First-principles data

According to r2SCAN, from the optical spectrum, CuAl4 in I4/mmm has a plasma energy of the free electrons of 9.35 eV.
According to r2SCAN, from the optical spectrum, Mg2Cu in Fddd has a plasma energy of the free electrons of 5.77 eV.
At the r2SCAN, from the optical spectrum level, Cu15O8 in R-3m shows a plasma energy of the free electrons of 1.33 eV.
At the r2SCAN, from the optical spectrum level, Ti2InN in P6_3/mmc shows a plasma energy of the free electrons of 3.39 eV.
At the r2SCAN, from the optical spectrum level, MgRuSn4 in I4/mcm shows a plasma energy of the free electrons of 2.65 eV.
At the r2SCAN, from the optical spectrum level, CsBaTaWO6 in F-43m shows a plasma energy of the free electrons of 2.79 eV.
According to r2SCAN, from the optical spectrum, 1T-NbS2 has a plasma energy of the free electrons of 4.58 eV.
At the r2SCAN+rVV10, from the optical spectrum level, Ba3LaZr2Ti2N8 in C2/m shows a plasma energy of the free electrons of 2.38 eV.
According to r2SCAN, from the optical spectrum, YSc2ON2 in P3m1 has a plasma energy of the free electrons of 4.58 eV.
According to r2SCAN, from the optical spectrum, Y5Ge13 in Cmme (wavelength: 633, thickness: 10) has a plasma energy of the free electrons of 3.74 eV.
At the r2SCAN, from the optical spectrum level, Ca2Zn17 in R-3m shows a plasma energy of the free electrons of 4.90 eV.
According to r2SCAN+rVV10, from the optical spectrum, Mg3Zr4N7 in Cmmm has a plasma energy of the free electrons of 2.99 eV.
According to r2SCAN, from the optical spectrum, Ba5C24F8 in P-3 has a plasma energy of the free electrons of 2.75 eV.
At the r2SCAN, from the optical spectrum level, Sc20Zr7N26 in Fm-3m shows a plasma energy of the free electrons of 2.86 eV.
According to PBEsol, from the optical spectrum, MgAlTi6N8 in Fm-3m (wavelength: 633, thickness: 10) has a plasma energy of the free electrons of 5.75 eV.
According to PBEsol, from the optical spectrum, cubic TmH2 (wavelength: 555, thickness: 200) has a plasma energy of the free electrons of 4.98 eV.
According to r2SCAN, from the optical spectrum, LiMg6Ga3 in P6_3mc has a plasma energy of the free electrons of 3.88 eV.
At the r2SCAN+rVV10, from the optical spectrum level, In3Ta2O6 in P6_3/mcm shows a plasma energy of the free electrons of 5.14 eV.
According to PBEsol, from the optical spectrum, Li5Ge3Sb in Amm2 (wavelength: 633, thickness: 10) has a plasma energy of the free electrons of 5.79 eV.
At the r2SCAN, from the optical spectrum level, Mg3NbN3F in Pmmm shows a plasma energy of the free electrons of 2.42 eV.
According to r2SCAN+rVV10, from the optical spectrum, ZrN in R-3m has a plasma energy of the free electrons of 4.18 eV. In experiments on ZrN (Fm-3m), the plasma energy is 7.66 eV (film, 295 K, Drude-Lorentz fit to published optical spectra).
According to r2SCAN, from the optical spectrum, Tm3Mg11 in Immm has a plasma energy of the free electrons of 4.02 eV.
According to r2SCAN, from the optical spectrum, Tm2HfN3 in Immm has a plasma energy of the free electrons of 5.59 eV.
At the r2SCAN+rVV10, from the optical spectrum level, TlGeAs in P-3m1 shows a plasma energy of the free electrons of 4.36 eV.